Calculated properties

With HSE12s, we obtain for PbCdF6 (space group R-3, no. 148) (remark: doubtful: it relaxed to a cell whose proportions differ from the given one's by over 8%) an atomic volume of 18.4 Å³ per atom.
With PBEsol+SOC, we obtain for SiRu2O6 (space group P-31m, no. 162) a net magnetic moment μ of 0.11 Bohr magnetons per atom.
With r²SCAN, we obtain for CuSc2Mg (space group P4/mmm, no. 123) an electronic density of states near the Fermi level (within about 0.2 eV) of 0.632 states/eV per atom, a mean Fermi velocity ⟨vF⟩ of 3.777 10⁵ m/s, a directionally averaged bare plasma frequency of 3.880 eV, a ħω_p,ab of 3.834 eV, an unscreened plasma frequency along c of 3.970 eV and a product of resistivity and electron mean free path, averaged over directions of 14.85 10⁻¹⁶ Ω m².
Calculations on ZrCu2P2 (space group P-3m1, no. 164) (+1.5% uniaxial strain along [0001]) with r²SCAN (remark: without LO-TO splitting) yield a highest optical phonon frequency at Γ of 343 cm-1.
Calculations on Al3CuLa3Si2 (space group P-62m, no. 189) with DFT-LDA yield a theoretical band gap of 0.00 eV.
Calculations on Ga3Co4Mn (space group R-3m, no. 166) (-3.6% biaxial strain in the (0001) plane) with PBEsol+SOC yield an electronic density of states near the Fermi level (within about 0.2 eV) of 0.519 states/eV per atom, a largest local magnetic moment (spin contribution) of 2.868 μ_B and a largest absolute orbital contribution to an atom's magnetic moment of 0.017 μ_B.
Calculations on Nb4N3 (space group Cmmm) with HSE yield a theoretical band gap of 0.00 eV. In the lab, Nb4N3 (tetragonal, I4/mmm) shows a band gap of 0 eV (a metal, no gap).
Calculations on CdPb4TeSe4 (space group I4/m, no. 87) with GGA-PBEsol yield a lowest optical phonon frequency at Γ (imaginary shown as negative) of 35.83 cm-1.
Calculations on Al6RhNi3Nb2 (space group I4mm, no. 107) (at 10 GPa) with r²SCAN yield an atomic volume of 12.9 Å³ per atom.
With BEEF-vdW, we obtain for Cd2MgAsClI2 (space group Pm, no. 6) (on the lattice of MgZn2AsClI2) a theoretical minimum direct band gap of 0.771 eV.
Calculations on ScBaLiP2 (space group I-4m2, no. 119) with r²SCAN yield an electron band mass of 0.46 m0.
With r²SCAN, we obtain for ordered AgCdInTe0.5Se2.5 (space group P1, no. 1) a lowest optical phonon frequency at Γ (imaginary shown as negative) of 26.87 cm-1.
Calculations on Bi2SeO6 (space group Ccce, no. 68) with EV93 yield a mean high-frequency relative permittivity of 5.146 and a n∞ (orientational average) of 2.268.
With r²SCAN, we obtain for Cu2Ag (space group I4/mmm, no. 139) a ρ0λ along c of 8.170 10⁻¹⁶ Ω m².
Calculations on Nb3W2TiC3 (space group R3, no. 146) with r2SCAN+SOC yield an electronic density of states near the Fermi level (within about 0.2 eV) of 0.412 states/eV per atom.
Calculations on Ba4GeP (space group P4/mmm, no. 123) with OFR2 yield an atomic volume of 38.7 Å³ per atom.
With RPA@r2SCAN, we obtain for WMoRu2 (space group I4/mmm) a ΔHf of 0.07 eV atom⁻¹.
Calculations on CdKSbCl6 (space group P312, no. 149) with SevenNet-0+D3(BJ) (machine-learned potential) yield a G_VRH of 4.53 GPa, an aggregate Young's modulus Y (VRH) of 12.60 GPa, an elastic constant C11 of 30.87 GPa, an elastic constant C12 of 22.70 GPa, an elastic constant C13 of 14.18 GPa and an elastic constant C33 of 19.13 GPa.
Calculations on Pd5Zn (space group Cmmm) with GGA-PBEsol yield a ΔHf of -0.23 eV atom⁻¹.
Calculations on LuWO4 (space group P2/c) (at 10 GPa) with HSEsol (remark: doubtful: the run may have ended in a false, metastable or unconverged electronic or spin state) yield a theoretical band gap of 0.00 eV.
Calculations on ferroelectric LiTaO3 (space group R3c) with r2SCAN+D3(BJ)-ATM yield an atomic volume of 10.4 Å³ per atom. When it is measured, the volume is 10.57 Å³/atom (293 K, diffraction).
With GGA-PBEsol, we obtain for AlB3As4 (space group R3m, no. 160) (at 8 GPa) a lowest optical phonon frequency at Γ (imaginary shown as negative) of 56.83 cm-1.
With r2SCAN+rVV10, we obtain for Cu2BeGeSe3S (space group Cm, no. 8) a ΔHf of -0.48 eV atom⁻¹.
Calculations on Bi2HgInSb2 (space group Pm, no. 6) with DFT-LDA yield a theoretical band gap of 0.00 eV.
Calculations on Cd2Pb3S3Te2 (space group R3m, no. 160) with GGA-PBEsol yield a harmonic mean of the directional hole effective masses of 0.479 m0.
With GGA-PBEsol, we obtain for PtTi3N (space group Pmmm, no. 47) a lowest optical phonon frequency at Γ (imaginary shown as negative) of 76.88 cm-1.
With HSE, we obtain for CdNa2SSe (space group Cm, no. 8) a theoretical band gap of 1.86 eV.
With GGA-PBEsol, we obtain for ordered Mn3In0.5Ga0.5C (space group Fm-3m, no. 225) (+1% uniaxial strain along [001]) an electronic density of states near the Fermi level (within about 0.2 eV) of 0.788 states/eV per atom, a spin polarisation of the electronic states near the Fermi level of -39.41 %, a largest local magnetic moment (spin contribution) of 1.311 μ_B, a ΔE vs. the undeformed cell of 1.396 meV atom⁻¹ and a σ_uniaxial (tensile > 0) of 3.910 GPa.
Calculations on Al2BP3 (space group P3m1) (-1.5% biaxial strain in the (0001) plane) with r²SCAN yield a theoretical minimum direct band gap of 1.703 eV.
Calculations on CoC2N2S2 (space group P-1) with HSE yield a theoretical band gap of 2.35 eV. In the lab, CoC2N2S2 (C2/m) shows a band gap of 3.2 eV (powder, diffuse reflectance).
With GGA-PBEsol, we obtain for Y4AsP2Se (space group P2/m, no. 10) (-1.5% biaxial strain in the (001) plane) an atomic volume of 22.3 Å³ per atom.
With GGA-PBEsol, we obtain for GaFrO2 (space group I-42d, no. 122) (-1.2% biaxial strain in the (001) plane) (remark: without LO-TO splitting) a highest optical phonon frequency at Γ of 791 cm-1.